PBE run on altaite (lead telluride), +1% uniaxial strain along [001] finished: strain energy per atom = 1.081 meV/atom, uniaxial stress (+ tensile, − compressive) = 0.967 GPa
PW91 run on CoNiAs2 in P-3m1, -2.4% uniaxial strain along [11-20], other dimensions held finished: electronic DOS in a window of about ±0.2 eV centered on the Fermi energy = 0.653 states/eV per atom, average electron speed at the Fermi level = 4.411 10⁵ m/s
PBE run on PtZn in P63/mmc, on the lattice of PtSn finished: average electron speed at the Fermi level = 4.750 10⁵ m/s
r²SCAN run on Ni2AgSn in Fm-3m finished: electronic DOS in a window of about ±0.2 eV centered on the Fermi energy = 0.531 states/eV per atom, average electron speed at the Fermi level = 6.576 10⁵ m/s
LDA run on InGaSbAs in P3m1 finished: ρ = 5.731 g/cc, mean NN distance = 2.581 Å, unit-cell edge length a = 4.246 Å, c-axis lattice parameter = 7.076 Å, mean bond length between the Sb site and its 4 nearest neighbours = 2.688 Å
HSE06@PBE run on WMoSe4 in Pmma, +0.5% biaxial strain in the (001) plane finished: theoretical direct band gap = 1.534 eV; vs lab value: unstrained WMoSe4 (alloy, P63/mmc): smallest direct gap 1.56 eV (optical absorption at room temperature)
LDA run on ZrSnTe4 in P-3m1 (remark: without LO-TO splitting) finished: highest phonon wavenumber at q = 0 (without LO–TO splitting) = 215 cm^-1
LAK run on half-Heusler titanium cobalt antimonide, -3% biaxial strain in the (111) plane, other dimensions held finished: strain energy per atom = 36.37 meV/atom, average in-plane normal stress (+ tensile, − compressive) = -11.89 GPa
PBE run on Zn2SeTe in P3m1 finished: ρ = 5.265 g/cc, mean NN distance = 2.538 Å, unit-cell edge length a = 4.214 Å, c-axis lattice parameter = 6.919 Å, mean bond length between the Zn site and its 4 nearest neighbours = 2.587 Å
MACE-MPA-0 (machine-learned potential) run on InAl3AsBi3 in Cm, -2.4% biaxial strain in the (001) plane finished: strain energy per atom = 6.355 meV/atom, average in-plane normal stress (+ tensile, − compressive) = -1.341 GPa
PET-OMAD-S (machine-learned potential) run on magnesium tin nitride in R3m finished: lowest zone-center optical phonon frequency (negative if imaginary) = 122.1 cm^-1
PBE run on Sr2HfSnO6 in P4/mmm, started as P4mm finished: theoretical direct band gap = 3.133 eV
PBEsol run on Pb3ZrTi2O9 in P4mm, +2% biaxial strain in the (001) plane, other dimensions held finished: effective mass of electrons = 0.87 m₀
PET-OMat-S (machine-learned potential) run on PbCdGeS4 in I-4, +1.2% biaxial strain in the (001) plane finished: strain energy per atom = 0.564 meV/atom, average in-plane normal stress (+ tensile, − compressive) = 0.277 GPa
MS2 run on GeCSi2O8 in C2 finished: theoretical bandgap = 5.26 eV
r²SCAN run on FeIr2Ni in P4/mmm (remark: not the ground state) finished: magnetic moment = 1.05 μB per atom